Ta3WMo2 [P4/mmm]
functional: MS-B86bl
volume: 16.5 Å^3/atom

TiMoSi2C4 [P3m1], at 8 GPa
functional: DFT-r2SCAN
lowest zone-center optical phonon frequency (negative if imaginary): 104.6 cm^-1

Ba3SnS4 [Pmm2]
functional: DFT-HSE06
Debye temperature from elastic constants: 220.1 K

MgBeSi2As4 [I-4]
functional: DFT-r2SCAN
volume: 21.2 Å^3/atom

Ca4GeTe5 [I4]
functional: HISS+SOC
remark: doubtful
CBM effective mass: 0.30 m_0

TiVWCo [Imm2]
functional: SevenNet-0 (machine-learned potential)
maximum phonon frequency at Γ (simulation cell): 270.3 cm^-1

BaCa2P2 [P-3m1], -1.5% uniaxial strain along [11-20]
functional: DFT-PBEsol
calculated band-gap energy: 1.31 eV

ordered HfTa1.5Nb0.5C3 [P-3m1]
functional: DFT-PBEsol
volume: 11.3 Å^3/atom

MgZrIrIn [F-43m]
functional: DFT-r2SCAN
CBM effective mass: 1.06 m_0

FeZn [Pm-3m]
functional: DFT-r2SCAN
volume: 12.8 Å^3/atom

Ru5IrNi3 [P31m]
functional: DFT-r2SCAN
volume: 12.8 Å^3/atom

CsYIn2Br6 [R3]
functional: DFT-r2SCAN
CBM effective mass: 2.47 m_0

Hf2GeN4 [I-42d], -1.2% uniaxial strain along [001]
functional: r2SCAN+D3(BJ)-ATM+SOC
volume: 12.6 Å^3/atom

CsAg3Br4 [Pm-3m]
functional: PET-OMAD-S (machine-learned potential)
Debye temperature from elastic constants: 126.5 K

Hf2NbSb [P4/mmm]
functional: AM05
electronic DOS in a window of about ±0.2 eV centered on the Fermi energy: 0.618 states/eV per atom
average vF: 4.369 10⁵ m/s

Mg4TeO3 [P6_3mc]
functional: DFT-PBEsol
remark: doubtful: the cell and its end members may not have kept one structure
ΔE_mix vs. P63mc MgTe and P63mc MgO: 211.0 meV atom⁻¹

ZnLa2N2 [I4/mmm]
functional: r2SCAN+D3(BJ)
heat of formation: -1.21 eV atom⁻¹

Ag2GeSTe2 [P3m1]
functional: DFT-PBEsol
calculated band-gap energy: 0.00 eV

HfGe [Pnma]
functional: DFT-PBEsol
heat of formation: -0.73 eV atom⁻¹

HfV2N [P4/nmm], on the lattice of HfTa2N
functional: PBEsol+DMFT
largest paramagnetic-state d-shell local moment at long times: 1.343 μB
largest instantaneous d-shell magnetic moment: 2.329 μB
quasi-particle mass in units of the bare band mass: 2.211

SnSi7 [Pm]
functional: DFT-PBEsol
calculated band-gap energy: 0.00 eV

HfPdNiAl [F-43m]
functional: DFT-HSE06
remark: doubtful: it includes the strain energy of another functional's geometry
heat of formation: -0.76 eV atom⁻¹

MoAs2 [C2/m], -1.6% biaxial strain in the (001) plane
functional: HISS
volume: 15.9 Å^3/atom
experiment: unstrained MoAs2 (C2): volume = 16.77 Å³/atom (diffraction)

FrCsAgGaCl6 [F-43m]
functional: DFT-HSE06
calculated band-gap energy: 2.40 eV